{"formula": "orthorhombic CaFeOS", "sg": "Cmc2_1, No. 36", "experiment": "CaFeOS (polar hexagonal layered, CaZnOS type, P63mc): band gap = 1.43 eV (powder, diffuse reflectance UV-visible spectroscopy)", "xc": "WC", "calculated bandgap [eV]": 0.3}
{"formula": "RhC4N2H4Br2", "sg": "Cmmm", "xc": "HSE06", "largest atomic spin magnetic moment [μ_B]": 0.660}
{"formula": "La2Pd4Pt2Ga", "sg": "C2/m", "xc": "vdW-DF3-opt2", "density of electronic states g(E) within roughly 0.2 eV on either side of the Fermi level [states/eV per atom]": 0.388}
{"formula": "tetragonal La2Cu4GeSb3", "sg": "P-4m2, No. 115", "xc": "SevenNet-0 (machine-learned potential)", "formation enthalpy [eV per atom]": -0.6}
{"formula": "orthorhombic Sc2Ni4SiGeC2", "sg": "Amm2, No. 38", "xc": "LDA", "remark": "doubtful: the average over energy may be far from the value at the Fermi level itself, and can even change the other way", "density of electronic states g(E) within roughly 0.2 eV on either side of the Fermi level [states/eV per atom]": 0.733}
{"formula": "orthorhombic antiperovskite Sr3SiO", "experiment": "volume = 25.54 Å³/atom (diffraction)", "xc": "PBEsol", "volume per atom [Å³/atom]": 25}
{"formula": "cubic ScMn2", "sg": "Fd-3m, No. 227", "case": "on the lattice of ScOs2", "xc": "PBEsol", "net spin moment [Bohr magnetons per atom]": 0.3}
{"formula": "Ba2CoWO6", "sg": "Fm-3m", "experiment": "ordered moment = 2 μB (cubic double perovskite, rock-salt ordered, powder, for Co, 2 K, neutron diffraction)", "xc": "TPSS", "density of electronic states g(E) within roughly 0.2 eV on either side of the Fermi level [states/eV per atom]": 0.489, "spin polarization near EF [%]": -99.99, "largest atomic spin magnetic moment [μ_B]": 2.613}
{"formula": "Cd4SnSe5", "sg": "I4/mmm", "case": "-0.75% uniaxial strain along [110]", "xc": "BEEF-vdW", "density of electronic states g(E) within roughly 0.2 eV on either side of the Fermi level [states/eV per atom]": 0.158, "strain energy [meV per atom]": 0.375, "longitudinal stress in uniaxial tension (+) or compression (−) [GPa]": -0.558}
{"formula": "tetragonal Ag2PbSiO4", "sg": "I-4, No. 82", "case": "at 4 GPa", "xc": "PBE0", "calculated min. direct gap [eV]": 3.402}
{"formula": "monoclinic IrNiCu3Al5", "sg": "Cm, No. 8", "xc": "PBEsol", "formation enthalpy [eV per atom]": -0.4}
{"formula": "orthorhombic In3Al2N3Sb2", "sg": "Imm2, No. 44", "xc": "AM05", "remark": "doubtful: it includes the strain energy of another functional's geometry", "formation enthalpy [eV per atom]": 0.0}
{"formula": "rhombohedral graphite (carbon)", "case": "-0.75% uniaxial strain along [11-20]", "xc": "optB88-vdW", "strain energy [meV per atom]": 1.556, "longitudinal stress in uniaxial tension (+) or compression (−) [GPa]": -7.706}
{"formula": "orthorhombic SrZnGa2", "sg": "Cmcm, No. 63", "xc": "MACE-MPA-0 (machine-learned potential)", "formation enthalpy [eV per atom]": -0.3}
{"formula": "tetragonal Ta5VAg2", "sg": "P-4m2, No. 115", "xc": "PBEsol+DMFT", "largest local d moment surviving at long times in the paramagnet [μ_B]": 1.187, "maximum short-time (τ = 0) d-shell moment [μ_B]": 2.168, "m*/m_band": 1.503}
{"formula": "tetragonal Sc2TeS", "sg": "P4/mmm, No. 123", "case": "on the lattice of Sc2TeSe", "xc": "PBEsol", "bulk elastic modulus [GPa]": 66}